Calculated properties

| Formula | Symmetry | Functional | Remark | Result | experimental value |
|---|---|---|---|---|---|
| monoclinic Ag₇PbP₃S₁₂ | P2₁/c, #14 | PBE0 | it relaxed far from the starting structure | unit-cell edge length a 10.917 angstrom; b lattice parameter 10.140 angstrom; cell length c 21.585 angstrom; β angle 119.12 degrees | - |
| orthorhombic neodymium gallium oxide | Pnma, #62 | revPBE | - | volume 12.2 A^3/atom | volume = 11.44 Å³/atom (diffraction) |
| monoclinic disodium trititanate | P2₁/m, #11 | DFT-PBE | - | theoretical smallest direct gap 3.10 eV | optical gap = 3.7 eV (pristine, undoped, UV-vis diffuse reflectance) |
| AlB2-type manganese diboride | P6/mmm, #191 | HSEsol | - | volume 8.0 A^3/atom | volume = 7.93 Å³/atom (diffraction) |
| Li2ZnGe | F-43m | r2SCAN0 | - | theoretical smallest direct gap 2.15 eV | - |
| tetragonal Fe₂Ge₃ | P4̄c2, #116 | optB88-vdW | - | formation energy per atom -0.09 eV/atom | - |
| spinel cadmium thioindate | - | HSEsol | - | unit-cell edge length a 10.802 angstrom | a = 10.82 Å |
| epsilon-tellurium(IV) iodide | - | HSE06+D3 | - | formation energy per atom -0.09 eV/atom | TeI4 (phase not stated): formation enthalpy = -42.16 kJ/mol, or -0.08739 eV/atom (298.15 K, e.m.f.) |